Calculated properties

compound; space group; case; experimental value; functional; calculated band gap [eV]
Co2Al2Si; P-3m1, No. 164; -1% uniaxial strain parallel to [0001]; -; HISS; 0.0
TaV2SiC4; P3m1, No. 156; (10-10)-plane biaxial strain: +2%; -; HSE06 hybrid DFT; 0.0
BaMg2SeS2; Immm, No. 71; -3% uniaxial strain parallel to [001]; -; HISS; 3.1
Ga2BNP2; Cm, No. 8; -; -; HSE06 hybrid DFT; 1.0
zircon-type ScVO4; -; -; optical gap = 3.49 eV (77 K, lowest band of the luminescence excitation spectrum); PBEsol+SOC; 2.6
ordered Zn0.75Cd0.25S0.25Se0.5Te0.25; P1, No. 1; +1.6% uniaxial strain parallel to [001]; -; r2SCAN meta-GGA; 1.5
Lu2Si2O7; C2/m, No. 12; 16 GPa; Lu2Si2O7 (C2/m) at ambient pressure: optical gap = 7.15 eV (10 K, exciton peak in synchrotron VUV luminescence excitation); r2SCAN-L; 4.9
TiN; -; (111)-plane biaxial strain: +2%; unstrained TiN (rock-salt (B1), Fm-3m): band gap = 0 eV (a metal, no gap); SCAN+rVV10; 0.0
brookite TiO2; -; +0.8% uniaxial strain parallel to [001]; unstrained TiO2 (brookite, Pbca): band gap = 3.2 eV; HSE06 hybrid DFT; 3.9
delafossite PdCoO2; R-3m, No. 166; +2.4% equibiaxial strain in (0001), other strain components zero; unstrained PdCoO2 (R-3m): band gap = 0 eV (a metal, no gap); r2SCAN meta-GGA; 0.0
ordered In0.8Ga0.2P0.8Sb0.2; Imm2, No. 44; 4.5 GPa; -; evGW0@r2SCAN; 1.2
Rb2NaInI4; P2/m; +1.5% biaxial strain in the (100) plane, other dimensions held; -; DFT-LDA; 2.7